Computed values

Calculations on chalcopyrite BeSiN2 in I-42d, no. 122 with r2SCANh yield a magnetization M of 0.00 Bohr magnetons per atom.
With r2SCAN+U, we obtain for NaCuNiF6 in Pc a maximum local moment m_max of 1.62 μ_B, a magnetization of 0.00 T and an energy gain of the FM state over the most stable alternative spin configuration of -176.2 meV per magnetic atom.
With HSE, we obtain for wulfenite (PbMoO4) a calculated energy band gap of 3.75 eV.
With AFQMC on cohesion (against r2SCAN), we obtain for double perovskite Sr2MgTeO6 in I4/m, no. 87 a ΔE_coh (AFQMC − DFT) of -0.07 eV per atom.
Calculations on K2TeBr6 in P21/c, no. 14 with GGA-PBE yield a magnetization M of 0.00 Bohr magnetons per atom.
With r2SCAN+U, we obtain for Ag3Co2Cl10 in R-3, no. 148 (remark: the magnetic order is undecided) a maximum local moment m_max of 2.44 μ_B and an energy gain of the FM state over the most stable alternative spin configuration of 2 meV per magnetic atom.
Calculations on K2HgPdF6 in P21/c, no. 14 with r²SCAN yield a magnetization M of 0.00 Bohr magnetons per atom.
Calculations on beta1-K2ThF6 with r²SCAN yield a density of 4.95 g/cm^3, a signed distance to the hull of all other phases (positive above) of -28 meV/atom and a cohesive energy of 5.33 eV per atom. In experiments on it, the density is 4910 kg/m³ (hexagonal).
With optB86b-vdW, we obtain for BaRhSi in P4/nmm, no. 129 a volume per atom of 27.1 Å^3/atom.
With r2SCAN+rVV10, we obtain for LuSbTe in P4/nmm, no. 129 a calculated energy band gap of 0.00 eV.
Calculations on FeS2O6F2 in P-1, no. 2 with PBEsol+U+V yield a d-projected weight at the valence-band maximum (VBM) within PBEsol+U+V of 14 %, an average linear-response Hubbard U of 8.11 eV and an average metal–ligand intersite Hubbard V from linear response of 1.32 eV.
With r²SCAN, we obtain for U2Pt5In4 in P-3m1, no. 164 a magnetization M of 0.00 Bohr magnetons per atom.
With r2SCAN+rVV10, we obtain for YOI in P4/nmm, no. 129 a calculated energy band gap of 3.84 eV.
Calculations on CuNiO2 in Cmcm with r²SCAN yield an E_form of -0.94 eV per atom.
With r²SCAN, we obtain for Tl3PS4 in Cmcm, no. 63 a magnetization M of 0.00 Bohr magnetons per atom.
Calculations on RbLi2F3 in Pbcn, no. 60 with r²SCAN yield a volume per atom of 13.1 Å^3/atom.
Calculations on AgBiCd2Se4 in P3m1 with a Pourbaix diagram (r2SCAN, with tabulated energies of ions and oxides) yield a maximum percentage of non-O, non-H atoms lost to dissolution or gas evolution at pH 7 from −0.7 to 0.7 V of 69 %, a volume ratio of oxygen-containing solid products to the parent phase at its least stable potential between −0.7 and 0.7 V at pH 7 of 0.0 and a largest thermodynamic driving force for aqueous decomposition at pH 7 over the −0.7 to 0.7 V potential window of 0.49 eV per atom.
Calculations on K2MnIrO6 in Fm-3m, no. 225 with r²SCAN yield an E_form of -1.40 eV per atom.
With HSE, we obtain for CsICl4 in I4/mcm, no. 140 a calculated energy band gap of 3.49 eV.
Calculations on Ca3EuN2H2 in R-3m with r²SCAN yield an E_form of -0.81 eV per atom.
Calculations on NiFeGaO4 in Imma, no. 74 with GGA-PBE yield a magnetization M of 0.43 Bohr magnetons per atom.
With HSE, we obtain for KNd2NbO6 in C2/m (remark: 4f levels left out) a calculated smallest direct band-gap energy Eg,dir of 5.29 eV.
With r2SCAN+U, we obtain for K3Cr4F12 in Amm2, no. 38 a volume per atom of 14.3 Å^3/atom.
With r2SCAN+rVV10, we obtain for ordered ZrI0.5Br0.5Cl in P-1, no. 2 a density of 4.95 g/cm^3, a signed distance to the hull of all other phases (positive above) of 24 meV/atom and a cohesive energy of 4.56 eV per atom.
Calculations on Y2Mg3ZrSi4 in Amm2, no. 38 with r²SCAN yield a volume per atom of 20.1 Å^3/atom.
Calculations on FeBr2 in C2/m, no. 12 with r2SCAN+U yield a density of 4.41 g/cm^3 and a signed distance to the hull of all other phases (positive above) of -191 meV/atom. Experimentally, FeBr2 (CdI2 type, P-3m1) has a density of 4.64 g/cm³.
With an independent-particle absorption spectrum (r2SCAN, shifted to HSE06's gap), we obtain for K2Ga2GeAs4 in Ibam, no. 72 (gap: HSE06, wavelength: 808, thickness: 500) a calculated absorption onset offset E_onset − Eg of 0.90 eV, a refractive index at 808 nm of 3.10 and a birefringence value (Δn) at λ = 808 nm of 0.384.
With r²SCAN, we obtain for EuRhPd in P4122, no. 91 an E_form of -0.62 eV per atom.
With an independent-particle absorption spectrum (r2SCAN+rVV10, shifted to HSE06's gap), we obtain for ScHCl2 in P63/mmc, no. 194 (gap: HSE06, wavelength: 589, thickness: 500) a V-number of 20.9.
Calculations on LuHfTaO6 in Pc with r2SCAN, of the electrons alone, at long wavelengths yield an optical refractive index of 2.122 and a birefringence of 0.086.
Calculations on Cu3Ga4AlO12 in R3, no. 146 with r²SCAN yield an E_form of -1.63 eV per atom.
Calculations on Zn2AlAsTe2 in P3m1, no. 156 with r2SCAN+rVV10 yield a B0 of 60 GPa.